{"formula": "tetragonal gallium phosphide (GaP)", "sg": "P4_2/mnm", "xc": "PBEsol", "volume [Å³ per atom]": 21.2, "measured": "GaP (F-43m): volume 20.24 Å³/atom (diffraction)"}
{"formula": "triclinic nitrogen dioxide (NO2)", "sg": "P-1", "case": "P = 4 GPa", "xc": "r2SCAN+D3(BJ)", "volume [Å³ per atom]": 10.6, "measured": "NO2 (P21/c) at ambient pressure: volume 13.54 Å³/atom (228 K, diffraction)"}
{"formula": "monoclinic MgNi2O3", "sg": "C2/m", "xc": "PBEsol", "volume [Å³ per atom]": 8.9}
{"formula": "orthorhombic YSc2AlN4", "sg": "Pmmm", "xc": "PET-OMAD-S (machine-learned potential)", "volume [Å³ per atom]": 11.3}